compound, symmetry, case, theory, result, lab value
Ag32AsO16N15S8, P1, -, r2SCANh, theoretical Eg (with SOC) 1.74 eV; D_calc 6.33 g cm⁻³; formation energy ΔEcp relative to the most competing phases 404 meV atom⁻¹, -
CsNi2SiO3(AsO4), R-3, (0001) surface, r2SCAN+U+rVV10, γ_surf 0.16 J m-2, -
monoclinic CsOH·3H₂O, "P2₁/c, #14", -, r2SCAN+rVV10, volume per atom 10.2 A^3/atom, volume 10.76 Å³/atom (diffraction)
tetragonal KMgBi, "P4/nmm, #129", -, r2SCAN+rVV10, G-modulus 15 GPa; E-modulus 37 GPa, -